Computed values

1. AgCl₂Li (R3̄m, no. 166), (101̄0) surface, d_slab = 4.3 Å: DFT-PBE (remark: doubtful: it includes the strain energy of another functional's geometry) surface energy 0.16 J/m²
2. Al₂GaInO₆ (Cm, no. 8): DFT-PBE formation energy -2.31 eV per atom
3. LaNiSi (I4₁md, no. 109): DFT-r2SCAN density of states within about 0.2 eV of the Fermi level 0.742 states/eV per atom
4. Ge₁₀SiSn (Pm, no. 6), neutral Ge interstitial, pure-element reservoirs, 24-atom supercell: DFT-PBEsol (remark: doubtful: it includes the strain energy of another functional's geometry) formation energy 2.69 eV
5. BiS₂SbTe (P2/m, no. 10): PBE+D3(BJ) mean distance from S to its 3 nearest neighbours 2.720 Å
6. MgO₂Zn (P3m1, no. 156), (112̄0) surface, d_slab = 8.2 Å: HSE06@PBE calculated smallest direct gap 3.792 eV [measured: MgO2Zn (alloy, P63mc): band gap 4.5 eV (film)]
7. Al₃In (I4/mmm, no. 139), (100) surface, d_slab = 4.2 Å: DFT-PBE surface energy 0.65 J/m²
8. F₂HNa₃ (C2/m, no. 12): DFT-PBE shortest distance between two atoms 2.343 Å
9. NaRbS₃ (Cmc2₁, no. 36): optB88-vdW mean electron effective mass 0.56 electron masses
10. O₅Ta₂ (Cmmm, no. 65): HSE06@PBE calculated band gap 4.01 eV [measured: O5Ta2 (Amm2): band gap 4.0 eV (powder, diffuse reflectance)]
11. Hf₂N₄NbZr (Cmmm, no. 65): rev-vdW-DF2 density of states within about 0.4 eV of the Fermi level 0.350 states/eV per atom
12. fluorite-type NiSi₂: DFT-PBEsol calculated band gap 0.00 eV
13. alpha-N₄Si₃ (P31c, no. 159), neutral N monovacancy (site 2 of 4), 28 atoms/cell: LAK net spin moment of the cell 1 μB, largest spin moment on one atom 0.120 μB
14. w-BN, (101̄0) surface, d_slab = 6.6 Å: RPBE ionization potential 5.72 eV
15. HfSiO4 (I41/amd), (110) surface, 4.7 Å film: HSE06@PBE electron affinity 3.42 eV
16. AlB₂N₃ (I4̄m2, no. 119), (100) surface, d_slab = 4.1 Å: PET-OMat-S (machine-learned potential) surface energy 2.30 J/m²
17. KO₃Pd₂ (R3̄m, no. 166), substitutional N on the O site, 1/12 substitution: DFT-PBEsol (remark: doubtful) net spin moment of the cell 0.396 μB, largest spin moment on one atom 0.085 μB
18. Si2CGe (P3m1), neutral Cu interstitial, 32-atom cell: optB88-vdW density of states within about 0.4 eV of the Fermi level 0.151 states/eV per atom
19. In3P2Sb (P3m1), (11-20) surface, 8.6 Å film: revPBE electron affinity 3.57 eV
20. Ge₃STe₂ (Cm, no. 8), (010) surface, d_slab = 6.1 Å: DFT-HSE06 calculated band gap 0.81 eV
21. C15b Ni₅Zr, substitutional Nb on the Zr site, 1/4 substitution: DFT-PBE (remark: doubtful) density of states within about 0.4 eV of the Fermi level 1.099 states/eV per atom, spin polarisation near the Fermi level -2.52 %, net spin moment of the cell 0.278 μB
22. 1T-TaS2 (P-3m1), sheet, 1 layer: DFT (LDA) density of states within about 0.2 eV of the Fermi level 0.505 states/eV per atom
23. GdInN₂ (R3̄m, no. 166), (112̄0) surface, d_slab = 7.0 Å: DFT-PBE surface energy 1.53 J/m²
24. N₄S₃SeTa₄ (I4mm, no. 107): DFT-PBEsol volume 12.8 Å³ per atom